Computed values

CeYO3 [Pnma] / r2SCAN meta-GGA / shear modulus G 63 GPa / Young's modulus 165 GPa
Zr5Pt3C [P63/mcm], (10-12) surface plane / r2SCAN meta-GGA / workfunction 3.98 eV
MgBe6C2N2 [R3m] / r2SCAN meta-GGA / total magnetic moment per atom 0.00 μB per atom
La2FeVO6 [P-1] / r²SCAN+U / calculated density 6.54 g cm⁻³ / decomposition energy (negative if stable) 24 meV per atom
rocksalt stannous sulfide [Fm-3m] / r²SCAN+rVV10 / shear modulus G 34 GPa / Young's modulus 86 GPa [experiment: SnS (Pnma): shear modulus = 23.11 GPa (polycrystal, 97% dense, ultrasonic speeds), Young's modulus = 39.6 GPa (ultrasonic pulse echo)]
Mn2Fe2Co [R3m] / r2SCAN meta-GGA / calculated density 7.34 g cm⁻³ / decomposition energy (negative if stable) 162 meV per atom / cohesive energy (E_coh) 4.08 eV atom⁻¹ / DOS at the Fermi level 0.41 per eV per atom
tristrontium diphosphide (Sr3P2) [I41/amd], no spin / r2SCAN meta-GGA / calculated density 2.98 g cm⁻³ / cohesive energy (E_coh) 3.47 eV atom⁻¹ / DOS at the Fermi level 0.373 per eV per atom [experiment: Sr3P2 (phase not stated): density = 2.68 g/cm³]
Ca5Sb3 [P63/mcm], (0001) surface plane / r²SCAN+rVV10 / workfunction 2.27 eV
C12H8N4S2 [P21/c], (10-2) surface plane / r²SCAN+rVV10 / surface energy γ 0.19 J/m^2
HfTi4N [C2/c], (11-3) surface plane / r2SCAN meta-GGA / surface energy γ 2.31 J/m^2
Mn3RuGaSb5 [C2/m] / r²SCAN+rVV10 (remark: the magnetic order is undecided) / total magnetic moment per atom 1.04 μB per atom
LaMoN3 [C2/c] / r2SCAN meta-GGA / V/N 16.3 Å^3/atom